Simulation summary

| compound | symmetry | system | method | remark | result | lab value |
|---|---|---|---|---|---|---|
| tetragonal TaRhPt2 intermetallic | No. 123 | - | PBEsol | - | density of states within about 0.2 eV of the Fermi level 0.273 states/eV per atom; mean Fermi velocity 3.522 10⁵ m/s; shear modulus (Hill average) 143.1 GPa; Young's modulus (Hill average) 369.9 GPa; elastic constant C11 441.0 GPa; elastic constant C12 228.1 GPa | - |
| orthorhombic As1 Ga2 In3 P4 | No. 44 | -1.5% biaxial strain parallel to (001) | SevenNet-0 (machine-learned potential) | - | lowest optical phonon at the zone centre (negative if imaginary) 45.88 cm⁻¹ | - |
| monoclinic Al4 N1 Sb3 | No. 8 | - | PBEsol | - | density of states within about 0.4 eV of the Fermi level 0.232 states/eV per atom | - |
| monoclinic Br3 Fr2 I2 K3 | No. 12 | - | PET-MAD-S 1.6 (machine-learned potential) | - | bulk modulus 9 GPa | - |
| tetragonal Al2 B1 P3 | No. 119 | - | PBEsol | - | volume 17.3 Å³ per atom | - |
| sulvanite-type Cu3NbTe4 | - | - | r²SCAN+SOC | - | formation energy -0.35 eV per atom | - |
| tetragonal Zn2ScPd3 intermetallic | No. 123 | - | PBEsol | - | bulk modulus 147 GPa | - |
| Y2W2O9 | P-1 | - | PBEsol | - | volume 12.1 Å³ per atom | - |
| orthorhombic Bi1 Cd2 Li4 Mg2 Sb3 | No. 42 | - | PBEsol | doubtful | mean electronic relative permittivity 12.80; long-wavelength refractive index (mean over directions) 3.578 | - |
| orthorhombic GeS | - | - | rVV10 | - | volume 22.2 Å³ per atom | volume 20.48 Å³/atom (diffraction) |
| monoclinic Ca3Hf2ZrN6 (calcium hafnium zirconium nitride) | No. 12 | - | r2SCAN | - | hole mass (harmonic mean over directions) 0.403 m_e; highest zone-centre vibration of the computed cell 626.9 cm⁻¹; energy of mixing from CaHfN2 and CaZrN2 in the R-3m structure 0.782 meV/atom | - |
| triclinic BaPd2Sn2 intermetallic | No. 2 | - | PBEsol+DMFT | - | largest lasting moment of a d shell in the paramagnet 0.011 μB; largest instantaneous moment of a d shell 0.630 μB; mass enhancement of the quasiparticles 1.006 | - |
| tetragonal Zr2N (zirconium nitride) | No. 141 | +4.5% biaxial strain parallel to (001) | PBEsol | - | density of states within about 0.2 eV of the Fermi level 0.571 states/eV per atom; energy relative to the unstrained cell 64.19 meV/atom; mean in-plane stress, positive in tension 12.60 GPa | - |
| cubic CrMn2Ga intermetallic | No. 225 | +1.2% biaxial strain parallel to (001) | PET-OMat-S (machine-learned potential) | - | volume 12.0 Å³ per atom | - |
| monoclinic Cd1 Cu2 Se3 Si1 Te1 | No. 8 | - | WC | doubtful: the gap is so narrow that the bands may be inverted | electron effective mass 0.06 electron masses | - |
| trigonal Cd4 Se5 Te1 Zn2 | No. 156 | under 1 GPa pressure | Stillinger-Weber (force field) | without LO-TO splitting | highest zone-center phonon 317 cm⁻¹ | - |